Calculated properties

* Sr₂ZrPbO₆ (R3): DFT (PBEsol) mean clamped-ion dielectric constant 5.045, directionally averaged long-wavelength refractive index 2.246, ne − no -0.038
* Zr₄C₂NO (Cmmm): SevenNet-0 (machine-learned potential) ΔHf -1.55 eV per atom
* ZrPdSn (P6₃/mmc): DFT (PBEsol) lowest zone-centre optic mode frequency (negative when imaginary) -41.62 1/cm
* CoPd₂Ni (R3m): DFT (r2SCAN) ΔHf 0.06 eV per atom
* MgPd₆Zn₅ (Cmmm), neutral zinc-site vacancy (site 2 of 3), 36-atom host supercell, chemical potentials taken from the elemental phases: hybrid DFT (HSE06) (remark: doubtful: it includes the strain energy of another functional's geometry) defect formation enthalpy ΔHf 1.75 eV
* TaWMo2Se8 (Cm), Bi substituting for Mo (site 1 of 2), 1 in 4: r2SCAN+D3(BJ) unit-cell parameter a 26.17 Å, length of lattice vector b 3.446 Å, lattice parameter c 5.988 Å, mean distance between the dopant and its 6 nearest neighbours 2.757 Å, per-atom volume change ΔV/V0 5.210 %
* MgGa₂Te₄(101) slab (I4̄2m), 21.4 Å thin film: DFT (PBEsol) electron affinity χ 4.39 eV
* MgCu₂O₄ (Imma), neutral copper-site vacancy (6-fold site), supercell of 28 atoms: PBEsol+DMFT largest screened d-shell local moment in the paramagnetic phase 0.342 μB, max. d-shell μ_inst 0.992 μB
* NiCo2Se4 (C2/m), (010) surface, 5.3 Å film: DFT (LDA) work function φ 5.28 eV
* TaVN (P3m1): PBEsol+DMFT largest screened d-shell local moment in the paramagnetic phase 0.203 μB, max. d-shell μ_inst 1.814 μB
* Ba₄SnF₁₀(101) slab (I4/m), 10.3 Å thin film: DFT (r2SCAN) surface energy γ 0.55 J m-2
* Mg₂₆MnSe₂₇ (F4̄3m): hybrid DFT (HSE06) unit-cell parameter a 17.86 Å
* ScPd7Ga2 (I4/mmm): DFT (r2SCAN) ΔHf -0.70 eV per atom
* HgZn6Te7 (P1), neutral Te vacancy (site 2 of 7), 28-atom cell, from the pure elements: hybrid DFT (HSE06) defect formation enthalpy ΔHf 3.28 eV
* Ti₂TaCu₆ (P6/mmm): DFT (PBEsol) lowest zone-centre optic mode frequency (negative when imaginary) 96.03 1/cm
* VHfTaC₃ (I4mm): DFT (PBEsol) bulk modulus B0 293 GPa
* Ta₅Mo (Cmmm): v2-sregTM density of electronic states g(E) within roughly 0.4 eV on either side of the Fermi level 1.163 states/eV per atom
* MgNi₂IrO₆ (R3), neutral nickel-site vacancy (site 2 of 2), 40-atom host supercell, chemical potentials taken from the elemental phases: DFT (r2SCAN) (remark: doubtful) defect formation enthalpy ΔHf 3.72 eV
* InAl₅P₆ (C222), neutral phosphorus-site vacancy (next to 4 Al), supercell of 24 atoms: hybrid DFT (HSE06) (remark: doubtful: the moment doesn't fit the electron count, so bands are partly filled on this k-mesh) calculated widest band gap in the vicinity of the Fermi level 0.945 eV, calculated gap between the highest occupied and lowest unoccupied levels 0.000 eV, cell spin magnetic moment 0.750 μB, largest atomic spin magnetic moment 0.051 μB
* BaCoO₂ (P3₁21): DFT (PBEsol) volume 15.7 Å³/atom [measured: volume 16.62 Å³/atom (diffraction)]
* La₂Co₃CuAs₄ (P4̄m2), aluminum incorporated on the arsenic sublattice (site 2 of 3), Al doping level: 5%: r2SCAN+rVV10 density of electronic states g(E) within roughly 0.4 eV on either side of the Fermi level 0.432 states/eV per atom, spin polarization around the Fermi energy -5.72 %, cell spin magnetic moment 6.781 μB, largest atomic spin magnetic moment 1.677 μB
* YZrHCl (R3m): PET-MAD-S 1.6 (machine-learned potential) bulk modulus B0 66 GPa
* Na3CrCl6 (P-31c), Se substituting for Cl, 1 in 24: DFT (LDA) (remark: doubtful) cell spin magnetic moment 11 μB, largest atomic spin magnetic moment 3.137 μB
* CaAuCuGe₂(100) slab (I4̄m2), 4.2 Å thin film: hybrid DFT (HSE06) (remark: doubtful: it includes the strain energy of another functional's geometry) surface energy γ 0.87 J m-2